Simulation summary

Calculations on Ta2O5 [Pmm2] with r2SCAN meta-GGA yield a volume of 12 Å3/atom. Measurements on Ta2O5 (Pmmm) find a volume of 12.73 Å³/atom (diffraction).

Calculations on inverse perovskite AlSc3C (on the lattice of Sc3GaC) with PET-OMat-S (machine-learned potential) yield an isotropic aggregate V_P of 8.195 km/s, a S-wave velocity of the polycrystalline material of 5.102 km/s and a θ_D from elastic constants of 638.4 K.

With vdW-DF-C09, we obtain for Al3In3Ag2Co2 [Pm, no. 6] (-3% biaxial strain in the (001) plane) a volume of 17 Å3/atom.

With r2SCAN meta-GGA, we obtain for ordered Ge0.5Si0.5O2 [Cmmm, no. 65] a theoretical direct gap E_g,dir of 3.436 eV.

Calculations on alpha-CsCl (+0.5% biaxial strain in the (111) plane) with DFT (PBEsol) yield a static dielectric constant κ of 9. Experimentally, unstrained CsCl (Pm-3m) has a static permittivity of 7.2 (table mostly at 300 K).

With r2SCAN meta-GGA, we obtain for palmierite-type Nb2Ba3O8 (remark: doubtful: it includes the strain energy of another functional's geometry) an enthalpy of formation of -3.2 eV per atom.

With DFT (PBE), we obtain for IrMgBaO4 [I4mm, no. 107] a DOS within ~0.2 eV of E_F of 0.468 states/eV per atom, a near-E_F spin polarization of -58.35 % and a largest atomic spin magnetic moment of 0.594 Bohr magnetons.

With DFT (PBE), we obtain for SnCuAg2 [Pmm2, no. 25] (at 5 GPa) a DOS within ~0.2 eV of E_F of 0.260 states/eV per atom.